Computed values

Task: estimate the DFT-PBEsol result for zinc blende gallium mononitride (F-43m) ((110) plane strained biaxially by +3%).
Answer: mean electron effective mass 0.13 m_e
Experimentally, unstrained GaN (zincblende, F-43m) has an electron mass of 0.15 m_e.

Task: estimate the PET-OMAD-S (machine-learned potential) result for ZrTiSiGe (Pm) (+0.75% biaxial strain in the (001) plane).
Answer: energy relative to the unstrained cell 1.367 meV/atom and mean in-plane stress, positive in tension 1.743 GPa

Task: estimate the DFT (r2SCAN) result for Al2AsBi (P3m1) (on the lattice of Al2AsSb).
Answer: shear modulus (Hill average) 32.92 GPa, Young's modulus (Hill average) 85.04 GPa, elastic constant C11 116.6 GPa, elastic constant C12 48.63 GPa and elastic constant C13 35.44 GPa

Task: estimate the SCAN result for TaVN2 (Pmm2).
Answer: volume 9.7 Å³/atom

Task: estimate the rev-vdW-DF2 result for ordered Ge0.5Si0.5C (P-6m2).
Answer: lattice constant a 3.170 Å, lattice constant c 6.922 Å, density 3.439 g/cm³, mean distance to the nearest neighbour 1.830 Å, shortest distance from Ge to its first shell of neighbours 1.830 Å and longest distance from Ge to its first shell of neighbours 1.830 Å

Task: estimate the DFT-PBE result for Li2AuGe (F-43m) (ε_[001] = +1.6%, uniaxial).
Answer: volume 15.4 Å³/atom
Experiment gives unstrained Li2AuGe (F-43m) a volume of 14.68 Å³/atom (diffraction).

Q: What does DFT (r2SCAN) give for NaH2N (I-4) (at 2 GPa)?
A: The calculated band gap is 2.69 eV.

Task: estimate the optB88-vdW result for W2Mo (P-3m1).
Answer: calculated band gap 0.00 eV